Computed values

- Pb2RuCaO6 (space group R-3): DFT (PBEsol) lowest optical phonon frequency at Γ (imaginary shown as negative) 67.21 cm^-1
- Mg2Ti3 (space group R-3m), (0001) plane strained biaxially by -2.4%, remaining dimensions unchanged: DFT (PBEsol) lowest optical phonon frequency at Γ (imaginary shown as negative) 162.9 cm^-1
- L12 Rh3Nb, (111) in-plane biaxial strain of -1%: MS0 cell volume per atom 14.1 Å3/atom; vs measured: unstrained Rh3Nb (Pm-3m): volume 14.43 Å³/atom (diffraction)
- PbGe2Si3N8 (space group R-3m): DFT (PBEsol) (remark: doubtful) orientationally averaged electronic relative permittivity εr,∞ 7.039, average lattice thermal conductivity at room temperature 18.61 W/(m K), lattice thermal conductivity κ⊥ (normal to c) at room temperature 17.55 W/(m K), lattice contribution to the c-axis thermal conductivity at room temperature 20.75 W/(m K), mean phonon thermal conductivity κph at room temperature, excluding phonon-isotope scattering 18.95 W/(m K), zero-frequency electronic refractive index (directional average) 2.653
- AgCu3O2 (space group P2): MACE-MPA-0+D3(BJ) (machine-learned potential) cell volume per atom 13.8 Å3/atom
- Ag4CaP2 (space group Cmmm): HISS calculated VBM–CBM gap 0.00 eV
- Ag2O3 (space group Fdd2), +1.5% uniaxial strain along [001]: vdW-DF2 cell volume per atom 14.1 Å3/atom; vs measured: unstrained Ag2O3 (Fdd2): volume 12.36 Å³/atom (diffraction)
- WVCN (space group R-3m): DFT (PBEsol) (remark: without LO-TO splitting) maximum zone-center phonon frequency (no LO-TO splitting) 743 cm^-1
- Au2Pt4Cd3Mg3 (space group I4/mmm): DFT (PBEsol) (remark: doubtful) energy relative to the composition-weighted average of Mg3Pt2Au and Cd3Pt2Au in their P4/mmm forms -12.35 meV atom⁻¹
- Ta2YLaO8 (space group P2), (001) in-plane biaxial strain of +2.4%: r2SCAN meta-GGA lowest optical phonon frequency at Γ (imaginary shown as negative) 67.56 cm^-1, orientationally averaged electronic relative permittivity εr,∞ 4.290, zero-frequency electronic refractive index (directional average) 2.071
- AlLu2CaO (space group P4/mmm), cell parameters taken from CaY2AlO: DFT-LDA density of states within about 0.2 eV of the Fermi energy 0.448 states/eV per atom
- SnTaBa2O6 (space group P4/mmm), P = 4 GPa: rSCAN density of states within about 0.2 eV of the Fermi energy 0.154 states/eV per atom
- Cu2LiY3 (space group P4/mmm): HSE06 hybrid DFT ΔEf -0.14 eV/atom
- Ag4SnSb (space group P4/mmm), +0.5% biaxial strain in the (110) plane: HSE06 hybrid DFT density of states within about 0.2 eV of the Fermi energy 0.350 states/eV per atom
- Co2CaSiSb (space group I4mm), (001) plane strained biaxially by +2.4%, remaining dimensions unchanged: PBEsol+DMFT largest long-lived d-shell local moment in the paramagnetic state 0.248 Bohr magnetons, maximum equal-time d-shell moment 1.388 Bohr magnetons, quasiparticle mass enhancement 1/Z 1.445
- Pd2PtTi (space group P4/mmm), cell parameters taken from HfPtPd2: DFT (PBEsol) (remark: without LO-TO splitting) maximum zone-center phonon frequency (no LO-TO splitting) 184 cm^-1